According to HISS+SOC, the (100) surface plane of CsLiCu2Br4 (space group I222) (9.8-Å-thick slab) has an EA of 2.49 eV.
At the v2-sregTM level, the (111) surface plane of potassium hexafluoronickelate(IV) (space group Fm-3m) (14.0-Å-thick slab) shows an EA of 5.51 eV.
At the GGA-PBEsol level, the (010) surface plane of In2B2PAs3 (space group Cm) (3.7-Å-thick slab) shows an EA of 4.12 eV.
According to HSE, the (110) surface plane of magnesium boron nitride (space group P4/mmm) (6.5-Å-thick slab) has an EA of 2.81 eV.
At the r²SCAN level, the (010) surface of Ca2CdSb2 (space group Pnma) (9.2 Å film) shows an EA of 3.19 eV.
According to r2SCAN+D4, the (010) surface plane of Ga4NP2As (space group Cm) (3.7-Å-thick slab) has an EA of 3.33 eV.
According to r²SCAN, the (100) surface plane of K2CdCl4 (space group C2/m) (11.5-Å-thick slab) has an EA of 2.06 eV.
According to r²SCAN, the (010) surface plane of In3GaNAs3 (space group Cm) (8.1-Å-thick slab) has an EA of 4.31 eV.
At the GGA-PBEsol level, the (100) surface plane of perovskite calcium stannate (11.4-Å-thick slab) shows an EA of 4.65 eV.
At the HSE06+D3(BJ) level, a sheet of ZrPt4S5Se5 (space group Cm) (1 layer) (remark: doubtful) shows an EA of 4.59 eV.
According to GGA-PBEsol, the (010) surface plane of Mg2Cd2S3Se (space group Cm) (8.2-Å-thick slab) has an EA of 3.87 eV.
At the rVV10 level, a two-dimensional (2D) nanosheet of Zr3TiS8 (space group R-3m) (1-layer-thick film) shows an EA of 5.71 eV.
According to TASK, the (100) surface of Al3AsSb2 (space group I-4m2) (4.3 Å film) has an EA of 3.15 eV.
At the TASK level, the (010) surface plane of Ga2AlP2Sb (space group Cm) (4.0-Å-thick slab) shows an EA of 3.14 eV.
At the GGA-PBEsol level, the (010) surface of SbGaS2Te (space group Cc) (18.6 Å film) shows an EA of 4.37 eV.
At the LDA level, the (11-20) surface of Li2BaCaP2 (space group P-3m1) (11.0 Å film) shows an EA of 2.59 eV.
At the HSE level, the (010) surface plane of AgCoF4 (space group Cmmm) (7.2-Å-thick slab) (remark: not the ground state) shows an EA of 5.96 eV.
At the HISS level, the (11-20) surface plane of RuTlTeO6 (space group P312) (7.9-Å-thick slab) (remark: doubtful) shows an EA of 6.54 eV.
According to r²SCAN, the (010) surface plane of HgZn4S4Se (space group Imm2) (7.8-Å-thick slab) has an EA of 4.06 eV.
At the HSE12s+SOC level, the (100) surface of Ga5P4Sb (space group I-4) (13.2 Å film) shows an EA of 3.40 eV.
At the HSE level, the (11-20) surface plane of MoZnInF6 (space group P312) (11.0-Å-thick slab) shows an EA of 2.91 eV.
According to HSE, the (010) surface plane of CuBSSe (space group Cc) (10.8-Å-thick slab) has an EA of 3.64 eV.
At the HSE level, the neutral F vacancy in a sheet of zirconium tetrafluoride (simulation box of 40 atoms) shows an EA of 3.44 eV.
According to PBEsol+D3(BJ), the (100) surface plane of Ga3AlBAs5 (space group Imm2) (7.7-Å-thick slab) has an EA of 4.40 eV.
At the HISS level, the (010) surface of HgSbTeI (space group Cm) (10.6 Å film) shows an EA of 3.87 eV.
According to MS1, the (010) surface plane of Bi4S5Se (space group C2/m) (8.1-Å-thick slab) has an EA of 4.52 eV.
According to LAK, the (110) surface plane of Tl2ZrBr6 (space group C2/m) (11.9-Å-thick slab) (remark: doubtful: the cells may differ in a second way, such as a distortion that only some of them made, so their differences needn't come from the stated change) has an EA of 3.96 eV.
At the GGA-PBEsol level, the (100) surface plane of gallium oxide (space group Pbcn) (14.7-Å-thick slab) (remark: doubtful: the cell isn't fully relaxed) shows an EA of 4.37 eV. When Ga2O3 (C2/m) is measured, the electron affinity is 4 eV (single crystal, (100) face, photoemission spectroscopy).
According to HISS, the (11-20) surface plane of Li2Nb2Se3S (space group P3m1) (6.9-Å-thick slab) has an EA of 4.15 eV.
According to r2SCAN+D3(BJ), a two-dimensional (2D) nanosheet of ZrSHBr (space group R3m) (4 ML) (remark: doubtful) has an EA of 6.97 eV.
At the r²SCAN level, the (100) surface of B2NP (space group Pmn21) (7.2 Å film) shows an EA of 3.95 eV.
According to HSE, the (11-20) surface of Ga3N2P (space group P3m1) (8.5 Å film) has an EA of 4.01 eV.